Simulation summary

According to DFT-PBEsol, ZrSnGe4Si2O16 in Cm, No. 8 has a volume per atom of 9.8 Å3/atom.
According to DFT-PBEsol, titanium vanadium aluminum carbide (Ti3VAl2C2) in P3m1, No. 156 (biaxial ε∥ = -1%, (0001) plane) has a volume per atom of 12.9 Å3/atom.
At the DFT-PBEsol level, hafnium tungsten oxide (HfWO4) in Pc, No. 7 shows a volume per atom of 10.8 Å3/atom.
At the DFT-PBEsol level, zirconium titanium niobium nitride (ZrTiNbN3) in Imm2, No. 44 shows a volume per atom of 10.6 Å3/atom.
At the vdW-DF-C09 level, niobium tungsten sulfide (NbWS4) in P-6m2, No. 187 (biaxial ε∥ = +1.6%, (0001) plane) shows a volume per atom of 18.5 Å3/atom.
At the DFT-PBE level, ordered In0.5Ga1.5O3 in Cm, No. 8 (biaxial ε∥ = +1.2%, (100) plane) shows a volume per atom of 11.9 Å3/atom.
According to DFT-PBEsol, ScCrH2 in Pmmm has a volume per atom of 10.0 Å3/atom.
At the DFT-PBEsol level, scandium ruthenium iridium phosphide (Sc3RuIr2P3) in Amm2, No. 38 shows a volume per atom of 14.7 Å3/atom.
At the PET-OMat-S (machine-learned potential) level, intermetallic Hf3Bi in P63/mmc, No. 194 shows a volume per atom of 22.8 Å3/atom.
According to DFT-PBEsol, CaGeCS in Pmm2, No. 25 has a volume per atom of 19.5 Å3/atom.
At the DFT-PBEsol level, α-GeTe shows a volume per atom of 26.0 Å3/atom. In the lab, GeTe (Fm-3m) shows a volume of 26.81 Å³/atom (diffraction).
At the SevenNet-0 (machine-learned potential) level, EuGa3Al in I4mm (+0.8% uniaxial strain along [001]) shows a volume per atom of 21.1 Å3/atom.
According to DFT-PBE, tungsten niobium oxide (W3NbO8) in P2/m, No. 10 has a volume per atom of 11.4 Å3/atom.
According to DFT-PBEsol, hafnium zirconium titanium oxide (HfZr2TiO8) in C222, No. 21 (-3% axial strain in the [100] direction) has a volume per atom of 13.3 Å3/atom.
According to PET-OMat-S (machine-learned potential), LiBSe2 in Cm (at 15 GPa) has a volume per atom of 14.9 Å3/atom.
At the DFT-PBE level, GeSi2C3 in P63mc (-0.8% biaxial strain in the (11-20) plane) shows a volume per atom of 10.9 Å3/atom.